DFT results

| Formula | Space group | Case | Functional | Remark | Result | experiment |
|---|---|---|---|---|---|---|
| GaInAg₂Te₄ | I-4 | at 2 GPa | PET-OMat-S (machine-learned potential) | - | lowest optical phonon at the zone centre (negative if imaginary) 21.81 cm⁻¹ | - |
| CdAg₂SiSe₄ | I-42m | - | SevenNet-l3i5+D3(BJ) (machine-learned potential) | - | bulk modulus 54 GPa | - |
| LaAl2Sb | P4/mmm | - | HSE12s | doubtful | mean Fermi velocity 6.115 10⁵ m/s | - |
| Ni₂PdCoN | P4/mmm | - | MACE-MPA-0 (machine-learned potential) | - | volume 10.8 Å³/atom | - |
| CaSrBa₂O₄ | P2/m | +3.6% shear strain between [100] and [010] | PBEsol | without LO-TO splitting | highest zone-center phonon 431 cm-1 | - |
| Be₂TeSe | Cmmm | - | GFN1-xTB (tight binding) | - | transverse speed of sound in a polycrystal 3.312 km/s; elastic Debye temperature 401.2 K | - |
| TaRhSn | F-43m | - | r2SCAN | - | bulk modulus 181 GPa | - |
| Ag₂Sc₃Mg | P4/mmm | - | OFR2 | - | theoretical band gap 0.00 eV | - |
| KN3 | R-3m | +4.5% shear strain between [1-100] and [11-20] | r²SCAN+D3(BJ)-ATM | without LO-TO splitting | highest zone-center phonon 2152 cm-1 | unstrained KN3 (I4/mcm): highest zone-centre phonon 2030 cm⁻¹ (powder, IR spectroscopy) |
| HfTiMoNi | P4mm | - | vdW-DF3-opt2 | doubtful | mean Fermi velocity 3.114 10⁵ m/s | - |
| Al₂InP₂As | Cm | - | LDA | doubtful | electron effective mass 0.33 m_e | - |
| Ag2Al2S3Te | C2 | - | r²SCAN+D4 | - | mean electronic relative permittivity 5.887; long-wavelength refractive index (mean over directions) 2.426 | - |